Calculated properties

## Pb2K2Ge2O7 (space group P-3)
PBEsol results
mean atomic volume: 17.6 Å³/atom

## AlPd8Fe2 (100) (space group C2/m), 6.6 Å film
PBEsol+SOC results
magnetic moment: 0.76 μ_B/atom

## LiScSe2 (space group P-42_1m)
HSE06 results
unit cell dimension a: 6.539 angstrom
c lattice constant: 3.920 angstrom
ρ: 4.157 g/cc
average nearest-neighbour interatomic distance: 2.589 angstrom
average distance from Li to its 4 nearest neighbors: 2.553 angstrom

## Hg2Cd2SiGeSe8 (space group C2)
WC results
E_f: -0.41 eV atom⁻¹

## Rh3Co3Mo2 (space group Pm)
PBEsol results
magnetic moment: 0.18 μ_B/atom

## Cd6SSe5 (space group Cmmm)
PET-MAD-S 1.6 (machine-learned potential) results
E_f: -0.67 eV atom⁻¹

## Pt6Ge3Si (space group Amm2)
PBEsol results
E_f: -0.52 eV atom⁻¹

## Zn6S5Se (space group C222), V_S^{×} defect (site 1 of 3), 24-atom cell, from the pure elements
PBEsol+D3 results
remark: doubtful: it includes the strain energy of another functional's geometry
defect formation energy: 5.07 eV

## Pd4Au3In2 (space group C2/m), (100) surface, 8.3 Å film
MVS results
DOS near E_F (about ±0.2 eV): 0.420 states/eV per atom

## Cu3Ti (space group P6_3/mmc), Li_Cu defect, 1 in 18
HSE06 results
remark: doubtful: this method may have relaxed the cell to another structure than the given one
DOS near E_F (about ±0.4 eV): 0.481 states/eV per atom

## CaCuBi (space group F-43m), (110) surface, 7.0 Å film
r²SCAN results
remark: doubtful: it includes the strain energy of another functional's geometry
surface energy per unit area: 0.76 J/m2

## HfCrCN (space group Cm), Mn_Cr defect, 1 in 8
N12 results
remark: doubtful: it includes the strain energy of another functional's geometry
substitution energy: 0.56 eV

## ZnBa4O (100) (space group Cmcm), 10.2 Å film
r²SCAN results
average nearest-neighbour interatomic distance: 2.658 angstrom
extent of the slab's atomic coordinates along the surface normal: 9.242 angstrom
shortest nearest-neighbor distance: 2.431 angstrom

## AlZn4Au5 (space group P4/mmm)
HSE06 results
DOS near E_F (about ±0.2 eV): 0.209 states/eV per atom

## Al3Ni3PtCo (space group P4mm), Ni_Co^{×} defect, 32-atom cell, from the pure elements
optB88-vdW results
remark: doubtful: it includes the strain energy of another functional's geometry
defect formation energy: -0.01 eV

## M-type LuTaO4 (space group C2/c), Hf substituting for Lu, 1 in 4
PBEsol+SOC results
net spin magnetization integrated over the cell: 0.940 Bohr magnetons
largest atomic spin magnetic moment: 0.489 Bohr magnetons
maximum on-site orbital magnetic moment (absolute value): 0.035 Bohr magnetons

## Cs2Cu2SSe (space group Amm2), (010) surface, 5.4 Å film
PBEsol results
electron affinity (EA): 0.89 eV

## PbCdSn2Se4 (space group C2/m)
LDA results
remark: doubtful: the gap is so narrow that the bands may be inverted
hole effective mass (harmonic mean over directions): 0.164 m₀

## Ni3Pd (010) (space group C2/m), 5.2 Å film
LDA results
remark: doubtful: it includes the strain energy of another functional's geometry
surface energy per unit area: 2.90 J/m2

## Pd3ZnIn2 (space group P4/mmm)
PBEsol results
K_0: 147 GPa

## Pd2LaMgGe2 (10-10) (space group P-3m1), 7.5 Å film
PBEsol results
calculated bandgap: 0.00 eV

## Al5N3As2 (space group C2)
MS-PBEl results
hole effective mass (harmonic mean over directions): 1.271 m₀

## Ti2CdCaBa2Se8 (space group Pm)
PBEsol results
hole effective mass (harmonic mean over directions): 1.036 m₀

## ZrMoS2Te2 (space group Cm), Ta substituting for Zr, 25% Ta
rev-vdW-DF2 results
DOS near E_F (about ±0.4 eV): 0.631 states/eV per atom

## CrWV3 (001) (space group C2/m), 5.8 Å film
r2SCAN+rVV10 results
remark: doubtful: it includes the strain energy of another functional's geometry
surface energy per unit area: 3.50 J/m2

## TiCr2MnSe6 (space group R3), Sn_Cr defect (site 1 of 2), 1 in 6
PBEsol results
calculated energy of the lowest unoccupied state relative to the highest occupied state: 0.000 eV

## Mo5Ta4 (space group I4/mmm), Zr_Ta defect, 1 in 12
r²SCAN results
unit cell dimension a: 9.686 angstrom
c lattice constant: 3.206 angstrom
average distance from the dopant site to its 14 nearest neighbors: 3.017 angstrom
volume change per atom: 0.674 %

## Sn2TaS4Se2 (space group C2/m), Se_i^{×} defect, 27-atom cell
r2SCAN+SOC results
DOS near E_F (about ±0.4 eV): 0.246 states/eV per atom

## Co2Ir (space group P-6m2)
HSE06 results
remark: not the ground state; doubtful: it includes the strain energy of another functional's geometry
E_f: -0.02 eV atom⁻¹

## Ag3LiK4Se4 (space group I-42m)
PBEsol results
Voigt–Reuss–Hill shear modulus: 15.23 GPa
Hill-averaged Young's modulus: 39.06 GPa
Γ-point frequency of the computational cell's topmost phonon branch: 301.4 cm⁻¹
ΔE_mix vs. P4/nmm KAgSe and P4/nmm KLiSe: -5.097 meV per atom
Poisson's ratio (Hill): 0.282
speed of sound (longitudinal, polycrystalline): 3.351 km/s

## Na2UI6 (space group R-3), sheet, 2 layers
rVV10 results
magnetic moment: 0.22 μ_B/atom

## NaAsS2 (001) (space group C2/c), 11.0 Å film
HSE06 results
calculated E_g^dir: 1.956 eV
lab value: bulk NaAsS2 (P21/c): band gap = 2.23 eV